Simulation summary

ordered ZnS$_{0.5}$Te$_{0.5}$ (space group #156), neutral Te on the Zn site (site 6 of 6), supercell of 36 atoms by WC -> theoretical energy of the lowest unoccupied state relative to the highest occupied state 0.000 eV
Sb2Te3 (space group R-3m), sheet, 3 layers by PBE+D3(BJ) -> VBM depth below vacuum 4.6 eV
Mo3WS8 (space group Imm2), neutral S vacancy (site 3 of 4), 24-atom cell by HSE06@PBE -> theoretical widest DOS gap near the Fermi level E$_{F}$ 0.783 eV, theoretical energy of the lowest unoccupied state relative to the highest occupied state 0.783 eV
TaWC (space group #156), neutral Ta vacancy, 27-atom simulation cell, with respect to the elemental phases by DFT-PBE -> defect formation energy 4.1 eV
ordered Al$_{0.25}$Ga$_{0.75}$P$_{0.5}$As$_{0.5}$ (space group #6) by HSE06@PBE -> theoretical band gap 1.9 eV
tungsten dioxide (space group #160), ultrathin sheet, layer number N = 1 by PBE+D3(BJ) -> heat of formation -1.8 eV per atom
B19 MoIr (space group #51), (001) slab, 9.6-Å-thick slab by DFT-PBEsol -> surface energy 2.8 J/m²
TaWN$_{2}$ (space group #156), (11$\bar{2}$0) slab, 6.1-Å-thick slab by DFT-PBEsol -> VBM depth below vacuum 3.9 eV
InAl2GaO6 (space group R3) by DFT-PBEsol (remark: doubtful) -> harmonic average of the effective mass of holes over crystal directions 1.691 m_0
wurtzite Si$_{0.5}$Ge$_{0.5}$, Ge-site As, sublattice concentration 1/24 by DFT-PBE -> theoretical widest DOS gap near the Fermi level E$_{F}$ 0.228 eV, theoretical energy of the lowest unoccupied state relative to the highest occupied state 0.000 eV; vs experiment: Si0.5Ge0.5 (alloy, amorphous): optical gap 1.43 eV (film, hydrogenated a-Si,Ge:H, about 50 at.% Ge, magnetron sputtered, Tauc plot)
LuBa$_{2}$Cu$_{3}$O$_{6}$ (space group #123), neutral O vacancy (5-fold site), supercell of 48 atoms by DFT-r2SCAN -> DOS within ~0.4 eV of E$_{F}$ 0.192 states/eV per atom
WMoN2 (space group P3m1), Hf substituting for W (site 2 of 2), 1 in 8 by DFT-PBE (remark: doubtful) -> substitutional energy -2.5 eV
InSbTe$_{3}$ (space group #160), ultrathin sheet, number of layers: 3 by PBE+D3(BJ) -> cleaving energy 0.5 J/m²
matlockite (PbFCl) (space group P4/nmm), neutral Pb vacancy, 24-atom cell, from the pure elements by DFT-PBE (remark: doubtful) -> defect formation energy 5.3 eV
Sb2SeTe2 (space group Cm), (010) surface, 8.4 Å film by HSEsol -> EA 4.0 eV
ScVAl2 (space group Pmmm), (110) surface, 4.6 Å film by RPBE -> DOS within ~0.2 eV of E$_{F}$ 0.891 states/eV per atom
WVS₃Se (space group P3m1, trigonal), neutral sulfur-on-tungsten antisite defect (S_W), 24-atom simulation cell by PBE+D3(BJ) -> DOS within ~0.4 eV of E$_{F}$ 0.472 states/eV per atom, DOS spin polarization near E$_{F}$ -8.40 %, total magnetization of the cell 2.976 μB, max. atomic spin moment m$_{s}$ 0.605 μB
cubic diamond (carbon), (111) slab, film thickness: 6.2 Å, termination: H by DFT (LDA) (remark: doubtful: it includes the strain energy of another functional's geometry) -> surface formation energy with respect to the bulk and H$_{2}$ molecules -1.059 J/m²
B1 indium phosphide, (110) slab, 5.9-Å-thick slab by DFT-PBEsol -> work function φ 4.7 eV; vs experiment: InP (F-43m): work function 4.65 eV ((110) face)
barium monosilicide, film, in (100) orientation,, about 8 Å thick, with yttrium in place of the outermost barium by DFT-PBEsol -> DOS within ~0.2 eV of E$_{F}$ 1.083 states/eV per atom
CsVF$_{4}$ (space group #189) by DFT-PBEsol -> lattice parameter a 9.605 Å, c lattice constant 3.893 Å, mass density 4.162 g/cm³, nearest-neighbor distance averaged over all atoms 2.108 Å, mean V–neighbor distance (6 nearest neighbors) 1.926 Å
In3Al2P5 (space group Imm2), neutral P vacancy (site 1 of 3), 30-atom cell by DFT-PBEsol -> average outward relaxation of the first-neighbor shell around the defect -0.221 Å, largest host-atom relaxation distance 0.495 Å
AgAl (space group #164), (10$\bar{1}$0) slab, 5.1-Å-thick slab by PET-OMat-S (machine-learned potential) -> surface energy 0.7 J/m²
ordered GaSe$_{0.5}$S$_{0.5}$ (space group #156), neutral S on the Se site (site 1 of 2), 32-atom simulation cell, with respect to the elemental phases by r2SCAN+D3(BJ) (remark: doubtful: it includes the strain energy of another functional's geometry) -> defect formation energy -0.3 eV